HSE gives KSi2BO6 (space group R3) a calculated least direct gap of 6.54 eV. GGA-PBE gives Ni₂Sc (space group No. 227) a formation energy of -0.53 eV/atom. When Ni2Sc (Fd-3m) is measured, the formation enthalpy is -129 kJ/mol (give or take 0.024, by direct synthesis calorimetry). r2SCAN+U gives CoSm₂BaO₅ (space group No. 71) (remark: 4f moments left out) a net magnetic moment of 0.00 μB/atom. r²SCAN gives BeOs₂Re₄B₂ (space group No. 60) a shear modulus of 136 GPa and a Young's modulus of 363 GPa. HSE predicts that CuTaB₂O₆ (space group No. 2) has a calculated least direct gap of 3.47 eV, a density of 5.26 g/cm³ and an energy above competing phases of 104 meV/atom. r2SCAN+U gives Li4Ni3Fe4O11 (space group Imm2) a largest atomic moment of 3.92 μB, a magnetisation of 0.00 T and a lead of parallel spins over the best other order of -164 meV per magnetic atom. r2SCAN+rVV10 predicts that PbIn2S4 (space group Pnma) has a volume of 22.2 Å³/atom. When it is measured, the volume is 22.13 Å³/atom (diffraction). r²SCAN predicts that SnRbBr₃ (space group No. 62) has a volume of 37.0 Å³/atom.